DFT results

DFT-LDA gives ZrAg2Zn (space group Fm-3m) a volume of 16.6 Å³/atom.

RPBE predicts that tetragonal IrRhAl2 (space group P4/mmm) ((1,1) superlattice) has a volume of 13.8 Å³/atom.

PET-OMAD-S (machine-learned potential) predicts that rock-salt LaS (space group Fm-3m) has a volume of 24.7 Å³/atom. In experiments on it, the volume is 24.24 Å³/atom (diffraction).

PBE+D4 predicts that antifluorite K2Te (under 4.5 GPa pressure) has a volume of 37.0 Å³/atom. Experiment gives K2Te (Fm-3m) at ambient pressure a volume of 45.15 Å³/atom (diffraction).

DFT (r2SCAN) gives cubic ZnLa (space group Pm-3m) a volume of 26.5 Å³/atom. Experiment gives it a volume of 26.37 Å³/atom (diffraction).

DFT (r2SCAN) predicts that hexagonal close-packed Ti has a volume of 17.3 Å³/atom. In experiments on it, the volume is 17.66 Å³/atom (diffraction).

DFT (PBE) gives hexagonal CsO (space group P63/mmc) a volume of 26.8 Å³/atom. In the lab, CsO (Immm) shows a volume of 26.11 Å³/atom (diffraction).

r2SCAN+D3(BJ) predicts that GaP has a volume of 20.3 Å³/atom. Measurements on it find a volume of 20.24 Å³/atom (diffraction).

RPBE predicts that rhombohedral ScGaN2 (space group R-3m) (+0.5% equibiaxial strain in (0001)) has a volume of 11.0 Å³/atom.

MACE-MPA-0+D3(BJ) (machine-learned potential) gives trigonal CdMgSSe (space group P3m1) a volume of 25.7 Å³/atom.

DFT (r2SCAN) gives trigonal SrGaSnH (space group P3m1) (+1.6% equibiaxial strain in (0001)) a volume of 22.6 Å³/atom. In experiments on unstrained SrGaSnH (P3m1), the volume is 22.59 Å³/atom (diffraction).

DFT (PBE) gives rhombohedral CaCN2 (space group R-3m) (under 2 GPa pressure) a volume of 14.4 Å³/atom. In the lab, CaCN2 (R-3m) at ambient pressure shows a volume of 14.54 Å³/atom (diffraction).

DFT (PBEsol) predicts that cubic Mo3W (space group Fm-3m) has a volume of 15.4 Å³/atom.

DFT (PBE) predicts that rock-salt ZrC (space group Fm-3m) has a volume of 13.0 Å³/atom. When it is measured, the volume is 12.98 Å³/atom (298 K, diffraction).

DFT (PBEsol) predicts that tetragonal Al2BAs3 (space group I-4m2) (-1% equibiaxial strain in (110)) has a volume of 19.4 Å³/atom.

DFT (PBE) gives ZnSe (-1% equibiaxial strain in (001)) a volume of 23.4 Å³/atom. Experiment gives unstrained ZnSe (F-43m) a volume of 22.55 Å³/atom (diffraction).